First-principles data

MgAl2O4 (Cmcm), In substituting for Al, 1 in 12 by DFT-HSE06 → calculated widest gap in the density of states around E_F 6.489 eV, calculated energy of the lowest unoccupied state relative to the highest occupied state 6.489 eV
PbSeSnTe (R-3m), Sb on the Te site (next to 6 Pb), substituted fraction x = 1/8 by DFT-HSE06 → calculated widest gap in the density of states around E_F 0.216 eV, calculated energy of the lowest unoccupied state relative to the highest occupied state 0.000 eV
K2BaSnI6 (R3), Rb substituting for K (site 1 of 2), 1 in 6 by SCAN0 → calculated widest gap in the density of states around E_F 4.472 eV, calculated energy of the lowest unoccupied state relative to the highest occupied state 4.472 eV
Mo2S5TeW, 2D sheet by HISS → calculated widest gap in the density of states around E_F 2.162 eV, calculated energy of the lowest unoccupied state relative to the highest occupied state 2.162 eV
Be6BrCd2Te11Zn4 (Cm), intermediate pair configuration by DFT-HSE06 (remark: doubtful) → calculated widest gap in the density of states around E_F 1.524 eV
CdZn7O8 (Pmm2) by CAM-B3LYP → calculated widest gap in the density of states around E_F 5.204 eV, calculated energy of the lowest unoccupied state relative to the highest occupied state 5.204 eV
La2O3 (R-3c), S on the O site, substituted fraction x = 1/18 by DFT-HSE06 → calculated widest gap in the density of states around E_F 4.859 eV, calculated energy of the lowest unoccupied state relative to the highest occupied state 4.859 eV [expt.: undoped La2O3 (P-3m1): band gap = 6.0 eV (approximate)]
wolframite-type MgMoO4 (P2/c), Pd on the Mg site, substituted fraction x = 1/4 by DSH → calculated widest gap in the density of states around E_F 3.893 eV, calculated energy of the lowest unoccupied state relative to the highest occupied state 3.893 eV, net spin magnetization integrated over the cell 2 Bohr magnetons, maximum local spin moment 1.496 Bohr magnetons [expt.: MgMoO4 (C2/m): optical gap = 4.97 eV (the energy at which the edge's Urbach tails converge, from 100 to 500 K, by optical absorption, on a single crystal)]
Ag2Cu2S4Ti (I-42m) by r2SCANh → calculated widest gap in the density of states around E_F 2.360 eV, calculated energy of the lowest unoccupied state relative to the highest occupied state 2.360 eV
Cd4MgS3Se2 (Cm) by DFT-PBEsol (remark: doubtful: it relaxed to a cell whose proportions differ from the given one's by over 8%) → calculated widest gap in the density of states around E_F 1.084 eV, calculated energy of the lowest unoccupied state relative to the highest occupied state 1.084 eV
orthorhombic MgSiN2 (Pna21), Pt substituting for Si, 1 in 8 by DFT-HSE06 → calculated widest gap in the density of states around E_F 1.853 eV, calculated energy of the lowest unoccupied state relative to the highest occupied state 1.562 eV, net spin magnetization integrated over the cell 2 Bohr magnetons, maximum local spin moment 0.659 Bohr magnetons [expt.: undoped MgSiN2 (wurtzite-type superstructure, orthorhombic, Pna21): band gap = 5.6 eV (powder, X-ray absorption and emission spectroscopy)]
AlLuNb2O8 (P1), Ta on the Nb site (6-fold site), substituted fraction x = 1/6 by DD-PBE0 → calculated widest gap in the density of states around E_F 5.685 eV, calculated energy of the lowest unoccupied state relative to the highest occupied state 5.685 eV